Compound; Space group; Case; Functional; Remark; Result; experiment
O6Ra2TeZn; Fm-3m, #225; -; RS-DDH; -; "calculated maximum gap around the Fermi energy 2.357 eV; calculated electronic gap between occupied and empty levels 2.357 eV"; -
CaTiF5; C2/c; S substituting for F (site 1 of 3), 1 in 20; hybrid DFT (HSE06); doubtful; "calculated maximum gap around the Fermi energy 1.342 eV; calculated electronic gap between occupied and empty levels 1.173 eV"; -
Mg3S2Te4Zn3; Cm, #8; neutral sulfur vacancy (next to 1 Mg and 3 Zn), 36-atom host supercell; hybrid DFT (HSE06); -; "calculated maximum gap around the Fermi energy 2.271 eV; calculated electronic gap between occupied and empty levels 2.271 eV"; -
GaInS3; P6_1, #169; vanadium-on-gallium substitution, 1 out of 6; hybrid DFT (HSE06); -; "calculated maximum gap around the Fermi energy 2.442 eV; calculated electronic gap between occupied and empty levels 2.442 eV; net magnetic moment of the simulation cell (spin only) 2 Bohr magnetons; highest spin moment of any atom 1.872 Bohr magnetons"; undoped GaInS3 (P61): band gap 2.73 eV (imaging spectroscopic ellipsometry)
Bi2OS2; Cmc21; Pb substituting for Bi (3-fold site), 1 in 12; DFT (PBEsol); -; "calculated maximum gap around the Fermi energy 1.285 eV; calculated electronic gap between occupied and empty levels 0.000 eV"; undoped Bi2OS2 (tetragonal layered, CeOBiS2 type, P4/nmm): band gap 0.99 eV (powder, diffuse reflectance)
M-type GdO4Ta; -; cadmium-on-gadolinium substitution, 1 out of 4; hybrid DFT (HSE06); -; "calculated maximum gap around the Fermi energy 4.950 eV; calculated electronic gap between occupied and empty levels 0.219 eV; net magnetic moment of the simulation cell (spin only) 20 Bohr magnetons; highest spin moment of any atom 6.935 Bohr magnetons"; -
AtBiS; P2_1/m, #11; iodine-on-astatine substitution, 1 out of 8; HSE06+D3(BJ); -; "calculated maximum gap around the Fermi energy 1.941 eV; calculated electronic gap between occupied and empty levels 1.941 eV"; -
Lu2S2Te; Immm, #71; chlorine-on-sulfur substitution, 1 out of 10; hybrid DFT (HSE06); -; "calculated maximum gap around the Fermi energy 2.357 eV; calculated electronic gap between occupied and empty levels 0.000 eV"; -